Simulation summary

GaRh4Ti5 in P4/mmm
functional: DFT-r2SCAN
V/N: 14.9 A^3/atom

K2NaO4Tc in I-4
functional: DFT-r2SCAN
V/N: 16.8 A^3/atom

CuGe4Ir3Y2 in P-4m2
functional: DFT-r2SCAN
V/N: 17.7 A^3/atom

FeIr3Rh in P-1
functional: DFT-r2SCAN
V/N: 13.8 A^3/atom

Hf4RuIr3 in I4/mmm
functional: DFT-r2SCAN
V/N: 17.4 A^3/atom

B4Ir5 in P63/mmc
functional: DFT-r2SCAN
V/N: 11.1 A^3/atom

Y3RuIn3Si2 in P-62m
functional: DFT-r2SCAN
V/N: 21.7 A^3/atom

SeS2 in C2
functional: r²SCAN+rVV10
V/N: 27.0 A^3/atom

CaCu2Ge2Mg in P-3m1
functional: DFT-r2SCAN
V/N: 17.7 A^3/atom

MoSc2 in P4/nmm
functional: DFT-r2SCAN
V/N: 21.4 A^3/atom

AgP15 in P-1
functional: r²SCAN+rVV10
V/N: 20.3 A^3/atom

FeSb4 in C2221
functional: DFT-r2SCAN
V/N: 24.2 A^3/atom

As4Ba4Ge in P42/nmc
functional: r²SCAN+rVV10
V/N: 33.4 A^3/atom
measured: As4Ba4Ge (P-43n): volume 33.56 Å³/atom (diffraction)

FeRh2Ti3 in Cmmm
functional: DFT-r2SCAN
V/N: 14.3 A^3/atom

Ba4Ir3MgO12 in R-3m
functional: DFT-r2SCAN
V/N: 13.9 A^3/atom

TaPd4Zn5 in P4/mmm
functional: DFT-r2SCAN
V/N: 14.3 A^3/atom